When Y3FeAg(010) (No. 11) (5.7 Å film) is calculated with DFT-PBEsol, the density of states within about 0.2 eV of the Fermi level is 0.929 states/eV per atom.
When LiGaS2 (No. 122) is calculated with WC, the volume is 20.1 Å³/atom. In experiments on LiGaS2 (Pna21), the volume is 19.90 Å³/atom (diffraction).